Computed values

Experimentally, unstrained LaScO3 (Pnma) has a band gap of 6.0 eV (onset of optical conductivity). We ran PBE0 on LaScO3 in P3m1 (on the lattice of LaLuO3) and found that its theoretical band-gap energy is 5.82 eV.
We ran PET-OMat-S (machine-learned potential) on monoclinic Pb6S3SeTe2 in P2/m, no. 10 ((001) biaxial strain, ε = +3%) and found that its V/N is 31.1 Å³/atom.
When Ti2SnO in Cmmm is calculated with MACE-MPA-0 (machine-learned potential), the wavenumber of the lowest-lying optical phonon at the Brillouin zone centre (negative if imaginary) is 23.26 cm⁻¹.
We ran WC on Ruddlesden-Popper MnSr2O4 (remark: doubtful: it includes the strain energy of another functional's geometry) and found that its E_form is -2.73 eV/atom.